Calculated properties

compound  space group  system  expt.  functional  remark  result
tetragonal SmAgAs₂  P4/nmm  (112) face, outermost layer As, subsurface Sm  -  DFT (r2SCAN)  -  specific surface energy 0.9 J m⁻²
magnesium oxide (MgO)  -  Auᵢ diffusion, singly negative  -  RPA+ on r2SCAN's orbitals  this method missed its lab check  ΔEm for three-dimensional migration 0.94 eV
monoclinic Sr₂CaI₆  C2/m  -  -  r2SCAN+rVV10  -  calculated VBM–CBM gap 4.0 eV
Y5Fe2Te2  Cmcm  -  volume 25.20 Å³/atom (diffraction)  r2SCAN+rVV10  -  volume 25 Å^3/atom
zincblende SiGe  F4̄3m  silicon–germanium divacancy (V(Si)–V(Ge)), ordered alloy  -  hybrid DFT (HSE06)  v_Ge–v_Si can rearrange into a lower defect; shallow levels aren't counted  q_max (most positive stable charge) 1 e; min. stable charge state -3 e
monoclinic Sr₅Ga₆O₁₄  P2₁/c  Ga-on-Sr antisite (Ga(Sr)), Wyckoff position 4e at (0.16, 0.09, 0.47)  -  hybrid DFT (HSE06)  -  (+1/0) donor level above the valence band 3.01 eV; donor ionization energy (+1/0) 1.76 eV; acceptor ionization energy (0/-1) 3.24 eV; (0/-1) acceptor level below the conduction band 1.52 eV
thortveitite-type scandium pyrogermanate  -  (110) face, outermost layer 2 O, subsurface Sc, from the bulk band edges  -  DFT (r2SCAN)  -  electron affinity χ 2.9 eV
CuIn5S8  F-43m  (111) surface, ending in In over Cu and, on the other side, ending in In over 4 S  -  DFT (r2SCAN)  -  surface energy averaged over both terminations 0.56 J m⁻²; mean direction-averaged surface stress (tensile positive) 0.0 N/m
cubic Y₃Cu₃Sb₄  I4̄3d  C replacing Sb (C(Sb))  -  r2SCAN with HSE06 band edges  -  acceptor ionization energy (0/-1) 0.18 eV; (0/-1) acceptor level below the conduction band 0.45 eV
rhombohedral Mg₂SeS  R3̄m  Al replacing Mg (Al(Mg)), at the chemical potential limit most favorable to the defect  -  r2SCAN with HSE06 band edges  -  formation energy with the Fermi level at midgap 0.21 eV
cubic YCu₇O₁₂  Im3̄  (211) face, outermost layer O, subsurface O  -  DFT (r2SCAN)  -  surface energy averaged over both terminations 1.43 J m⁻²; mean direction-averaged surface stress (tensile positive) 0.7 N/m
hexagonal SrBe₃O₄  P6̄2c  vacancy on the O sublattice (V(O)), Wyckoff position 2d (2/3, 1/3, 0.25), most favorable growth conditions for the defect  -  r2SCAN with HSE06 band edges  further charges may be stable  formation energy in the +2 charge state with the Fermi level at the valence band maximum -6.17 eV; formation energy in the +1 charge state with the Fermi level at the valence band maximum -2.84 eV; formation energy in the 0 charge state with the Fermi level at the valence band maximum 1.29 eV